Calculated properties

rubidium telluride (No. 141) by r2SCAN+rVV10 -> calculated density 2.30 g/cc, atomisation energy per atom 2.41 eV atom⁻¹; vs observed: Rb2Te (phase not stated): density 3.62 g/cm³ (pycnometric)
potassium manganese bromide (KMnBr4) (No. 2) by r²SCAN -> maximum atomic magnetic moment μ_max 3.82 μ_B, saturation magnetic polarisation Js 0.25 T, magnetic energy difference ΔE = E_other − EFM (lowest-energy other order) 46 meV per magnetic atom
vanadium iron nitride (VFe3N) (No. 123) by r²SCAN -> net spin moment 1.45 μB per atom
intermetallic Li2Ir (No. 164) by r²SCAN -> net spin moment 0.00 μB per atom
cesium manganese chloride (Cs2MnCl5) (No. 123) by r2SCAN+U+rVV10 -> calculated density 3.20 g/cc, signed distance to the hull of all other phases (positive above) 4 meV atom⁻¹
manganese palladium germanide (MnPdGe) (No. 129) by r²SCAN -> ΔEf -0.32 eV atom⁻¹
rubidium nickel rhodium oxide (Rb4Ni3RhO8) (No. 38) by r²SCAN -> volume 19.8 A^3/atom
potassium molybdenum rhenium oxide (KMoReO6) (No. 99) by r²SCAN -> volume 12.5 A^3/atom
lithium indium hydride (LiInH4) (No. 82) by r²SCAN -> net spin moment 0.00 μB per atom
Pt2Pb3 (P63/mmc) by r²SCAN -> net spin moment 0.00 μB per atom
gadolinium platinum silicide (GdPtSi) (No. 187) by r²SCAN -> calculated density 10.31 g/cc, signed distance to the hull of all other phases (positive above) 34 meV atom⁻¹, atomisation energy per atom 5.98 eV atom⁻¹, D(EF) 0.66 per eV per atom
SrNiO3 (C2/m) by r2SCAN+U -> volume 11.9 A^3/atom
Ca2CoNiSi6 (Amm2) by r²SCAN -> calculated density 3.65 g/cc, signed distance to the hull of all other phases (positive above) 62 meV atom⁻¹, atomisation energy per atom 4.59 eV atom⁻¹, D(EF) 0.42 per eV per atom
EuRh4SbAs2 (No. 123) by r²SCAN -> volume 18.3 A^3/atom
vanadium rhenium chloride (VReCl6) (No. 162), element: V by r2SCAN+U+V (U and V by linear response) -> maximum atomic moment m_max within r²SCAN+U+V 2.45 μ_B
ferberite (FeWO4) (P2/c) by r2SCAN+U -> maximum atomic magnetic moment μ_max 3.45 μ_B, saturation magnetic polarisation Js 0.00 T, magnetic energy difference ΔE = E_other − EFM (lowest-energy other order) -5.4 meV per magnetic atom; vs observed: ordered moment 4.75 μB (for Fe, at 30 K, by neutron diffraction, on a powder)